According to GGA-PBEsol, Ni3Pt2Co3Fe8 (Amm2) (+1.6% biaxial strain in the (100) plane) has a density of electronic states g(E) within roughly 0.4 eV on either side of the Fermi level of 1.018 states/eV per atom, a spin polarization near the Fermi level of -40.35 %, a largest single-site spin moment (m_max) of 2.702 Bohr magnetons, a strain energy Es of 6.483 meV per atom and an avg. in-plane stress (+ = tension) of 5.502 GPa.

According to SCAN+rVV10, Lu5Sb3S (P6_3/mcm) has a density of electronic states g(E) within roughly 0.4 eV on either side of the Fermi level of 0.546 states/eV per atom.

At the LDA level, L10 PtNi (P4/mmm) shows a density of electronic states g(E) within roughly 0.4 eV on either side of the Fermi level of 1.742 states/eV per atom, a spin polarization near the Fermi level of -13.18 % and a largest single-site spin moment (m_max) of 0.326 Bohr magnetons. When Ni0.5Pt0.5 (alloy, Fm-3m) is measured, the ordered moment is 0.28 μB (for Ni, magnetic diffuse neutron scattering).

According to LDA, AgCo (R-3m) (spins alternating (10-11) planes) has a density of electronic states g(E) within roughly 0.4 eV on either side of the Fermi level of 1.630 states/eV per atom and a largest single-site spin moment (m_max) of 1.387 Bohr magnetons.